Na2Li2RhO4 in C2/m, No. 12 was studied in optB88-vdW (remark: doubtful: it includes the strain energy of another functional's geometry), where its enthalpy of formation equals -1.70 eV/atom.

Within PET-OMat-S (machine-learned potential), Mg4RhPd2Ag in R-3m is found to have an enthalpy of formation of -0.54 eV/atom.

Within PBEsol, Cu2CoCrO4 in P-3m1, No. 164 (uud spin arrangement) is found to have a largest atomic spin magnetic moment of 2.772 Bohr magnetons and an energy relative to the ferromagnetically initialized state of -0.140 meV per Cr atom.

Pt5PbP in P4/mmm, No. 123 (+1.2% (110) biaxial strain) was studied in SG4, where its DOS within ~0.2 eV of E_F equals 0.364 states/eV per atom, its energy relative to the unstrained structure equals 5.502 meV per atom and its average of the two in-plane principal stresses (tension taken as positive) equals 4.492 GPa.

Fe3Ni2 in P-3m1, No. 164 was studied in MACE-MPA-0 (machine-learned potential), where its enthalpy of formation equals 0.31 eV/atom.

V5CuC2 in Immm, No. 71 (in the V5AuC2 lattice) was studied in BEEF-vdW, where its DOS within ~0.2 eV of E_F equals 0.771 states/eV per atom.

Ga2ZrO5 in Cmcm, No. 63 was studied in PBEsol, where its enthalpy of formation equals -2.48 eV/atom.

Within PBEsol, Nb8Ga in I4/mmm, No. 139 is found to have a min. optical phonon freq. at Γ (imag. as negative) of 84.62 1/cm.

Within HSE06, Mg2AgGaSeO3 in Cm, No. 8 is found to have a volume per atom of 15.0 A^3/atom.

TiGa7 in Fm-3m, No. 225 was studied in r2SCAN, where its compression modulus equals 81 GPa.

Ru2Co4Ni in R3m, No. 160 was studied in optPBE-vdW (remark: doubtful: it includes the strain energy of another functional's geometry), where its enthalpy of formation equals 0.17 eV/atom.

CdAg2C2O6 in P-3, No. 147 was studied in rev-vdW-DF2 (remark: doubtful), where its harmonic mean of the directional hole effective masses equals 1.974 m_e.

ordered SnSe1.25Te0.75 in P3m1, No. 156 was studied in r²SCAN+D3(BJ), where its volume per atom equals 27.0 A^3/atom.

SrBiO3 in C2/m, No. 12 was studied in PBEsol, where its median of the optical transition energies equals 2.558 eV.

Within B3LYP, VOF2 in Imm2, No. 44 (+−+− spin arrangement) is found to have a computed VBM–CBM gap of 3.71 eV.

Al5NAs2Sb2 in R3m, No. 160 was studied in PET-OMat-S (machine-learned potential), where its enthalpy of formation equals -0.19 eV/atom.

Hg2Mg3SSe4 in R3m (+1.6% uniaxial strain along [0001]) was studied in r2SCAN, where its energy relative to the unstrained structure equals 1.320 meV per atom and its tension-positive uniaxial stress equals 1.022 GPa.

Within r2SCAN, Mg2HfTiIr2Zn2 in P-4m2, No. 115 is found to have a compression modulus of 146 GPa.

Within PET-OMat-S (machine-learned potential), LuHBrI in P3m1, No. 156 (remark: doubtful: it includes the strain energy of another functional's geometry) is found to have an enthalpy of formation of -1.41 eV/atom.

Within r²SCAN+SOC, La3CuSnS7 in P63 (remark: doubtful: it includes the strain energy of another functional's geometry) is found to have an enthalpy of formation of -1.82 eV/atom.

BaBiCuTe3 in Cmcm, No. 63 was studied in PBEsol, where its enthalpy of formation equals -0.67 eV/atom.

SrAg2SiTe4 in I222, No. 23 was studied in WC, where its volume per atom equals 29.6 A^3/atom.

Within SOGGA, Sc2Ni2Zn in Immm (at 6 GPa) is found to have a volume per atom of 14.6 A^3/atom.

Within mBJ, KNbO3 in Amm2, No. 38 (+4.5% [001]/[100] shear strain) (remark: doubtful: the cells may differ in a second way, such as a distortion that only some of them made, so their differences needn't come from the stated change) is found to have a computed smallest direct gap of 3.950 eV.

ReNiSn in F-43m was studied in r2SCAN, where its net magnetic moment μ equals 0.95 μB per atom.

Within PET-OMat-S (machine-learned potential), CoAu3Ta4 in P-3m1, No. 164 is found to have an enthalpy of formation of 0.45 eV/atom.

Mn3Sn in P63/mmc, No. 194 was studied in LDA, where its net magnetic moment μ equals 1.08 μB per atom.

Within PBEsol, ordered Hf0.5Ti0.5O2 in Pm, No. 6 is found to have a compression modulus of 236 GPa. Measurements on Hf0.5Ti0.5O2 (columbite-type (alpha-PbO2), disordered cations, Pbcn) find a bulk modulus of 147 GPa (ceramic, 300 K, high-pressure x-ray diffraction).

Ag4In3 in I4/mmm was studied in PBEsol, where its volume per atom equals 19.4 A^3/atom.

FrRb2TaTe4 in P-42m, No. 111 (P222 site ordering, fraction of unlike pairs = 67%) was studied in PBEsol, where its average electron effective mass equals 0.77 m_e.

Within r²SCAN+D3(BJ), Ti3TeSe in Cmcm is found to have an enthalpy of formation of -0.84 eV/atom.

Within PBEsol, Cu3Au-type CrPt3 (-1.5% (110) biaxial strain) is found to have a net magnetic moment μ of 0.66 μB per atom. When unstrained CrPt3 (Cu3Au type, Pm-3m) is measured, the saturation moment per atom is 0.545 μB (0 K, ordered state).